DFT results

With r2SCAN+D3(BJ), we obtain for orthorhombic C14H8ClNO2 (space group P212121, #19) (pressurized to 3 GPa) a V/N of 8.9 Å³/atom. In experiments on C14H8ClNO2 (P212121) at ambient pressure, the volume is 10.99 Å³/atom (294 K, diffraction).
Calculations on rhombohedral Mn6Si (space group R-3m, #166) with DFT-PBEsol yield a V/N of 10.7 Å³/atom.
With DFT-PBEsol, we obtain for monoclinic Ba2GeSe4 (space group P21/m, #11) (biaxially strained by +2% in the (100) plane) a V/N of 30.4 Å³/atom. In experiments on unstrained Ba2GeSe4 (P21/m), the volume is 30.72 Å³/atom (diffraction).
With DFT-PBEsol, we obtain for Sc3RuIr2Al3 (space group P-62m) a V/N of 16.4 Å³/atom.
With r2SCANh, we obtain for tetragonal Ga2In2PSb3 (space group P-4m2, #115) a V/N of 29.2 Å³/atom.
Calculations on cubic Mn2NbW (space group Fm-3m, #225) with mBEEF yield a V/N of 13.4 Å³/atom.
Calculations on cubic TaTi2 (space group Fd-3m, #227) with PET-OMat-S (machine-learned potential) yield a V/N of 17.4 Å³/atom.
Calculations on Ge9Sn (space group I-4) (-0.8% biaxial strain in the (001) plane) with optPBE-vdW yield a V/N of 25.0 Å³/atom.
With DFT-PBEsol, we obtain for SrCuZnAs2 (space group F222) (I-4m2 order) a V/N of 19.8 Å³/atom.
With SevenNet-0 (machine-learned potential), we obtain for orthorhombic GaPt2Sc3 (space group Immm, #71) (biaxially strained by +0.5% in the (010) plane) a V/N of 19.2 Å³/atom.
Calculations on monoclinic As3Nb4PRh4 (space group Pm, #6) with DFT-PBEsol yield a V/N of 14.8 Å³/atom.
Calculations on trigonal Po (space group P3221, #154) with PBEsol+SOC (remark: doubtful: it relaxed to a cell whose proportions differ from the given one's by over 8%) yield a V/N of 37.2 Å³/atom. In experiments on Po (Pm-3m), the volume is 37.43 Å³/atom (283 K, diffraction).
With DFT-r2SCAN, we obtain for 4H-SeZn (space group P63mc, #186) (initially P63mc, polymorph 2) a V/N of 22.7 Å³/atom. Measurements on SeZn (F-43m) find a volume of 22.55 Å³/atom (diffraction).
Calculations on monoclinic C3H8ClNO4 (space group P21/c, #14) (pressurized to 2 GPa) with r2SCAN+D3(BJ)-ATM yield a V/N of 8.2 Å³/atom. As measured, C3H8ClNO4 (P21/c) at ambient pressure has a volume of 9.71 Å³/atom (293 K, diffraction).
With DFT-r2SCAN, we obtain for monoclinic Al2Ca3Ga4 (space group C2/m, #12) a V/N of 22.1 Å³/atom.
With DFT-PBEsol, we obtain for monoclinic O7Sb2Zn2 (space group C2/m, #12) a V/N of 14.4 Å³/atom.
With rVV10, we obtain for orthorhombic BrPPbSr (space group Pmm2, #25) a V/N of 41.3 Å³/atom.
With DFT-PBEsol, we obtain for tetragonal Al2CrFe5 (space group I4/mmm, #139) a V/N of 11.0 Å³/atom.
Calculations on CN (space group Pnnm) with HSE03 yield a V/N of 6.1 Å³/atom.
Calculations on tetragonal Co2TaTi5 (space group P-4m2, #115) with DFT-HSE06 yield a V/N of 14.8 Å³/atom.
Calculations on tetragonal Cu4In2ScTi (space group P4/mmm, #123) (P4/mmm configuration, 33% heteroatomic pairs) with SevenNet-l3i5 (machine-learned potential) yield a V/N of 16.5 Å³/atom.
Calculations on Fe2NiSi (space group P4/mmm) with DFT-r2SCAN yield a V/N of 11.2 Å³/atom.
Calculations on orthorhombic AgMoPd4 (space group Pmmm, #47) with EAM (force field) yield a V/N of 15.6 Å³/atom.
Calculations on MnNi2Co3 (space group C2/m) with MEAM (force field) yield a V/N of 11.2 Å³/atom.
With optB88-vdW, we obtain for GaBN2 (space group R3m) a V/N of 8.9 Å³/atom.
Calculations on tetragonal KLiSe (space group P4/nmm, #129) with DFT-PBEsol yield a V/N of 23.9 Å³/atom. Measurements on it find a volume of 24.62 Å³/atom (diffraction).
With DFT-r2SCAN, we obtain for hexagonal AlB2Sb3 (space group P63mc, #186) a V/N of 21.7 Å³/atom.
With DFT-PBEsol, we obtain for orthorhombic AgGaO4Zn2 (space group Ama2, #40) (remark: doubtful: it relaxed to a cell whose proportions differ from the given one's by over 8%) a V/N of 12.6 Å³/atom.
With r2SCAN+D3(BJ), we obtain for monoclinic BiTaTe4 (space group C2/m, #12) a V/N of 32.0 Å³/atom.
Calculations on tetragonal CoGaRuZr (space group P-42m, #111) with MACE-MPA-0 (machine-learned potential) yield a V/N of 14.8 Å³/atom.
With GFN1-xTB (tight binding), we obtain for trigonal Se6TiZr2 (space group P-31m, #162) (remark: doubtful: it relaxed to a cell whose proportions differ from the given one's by over 8%) a V/N of 22.6 Å³/atom.
With vdW-DF, we obtain for monoclinic NbO6Sr2V (space group C2/m, #12) (nonmagnetic calculation) a V/N of 12.8 Å³/atom.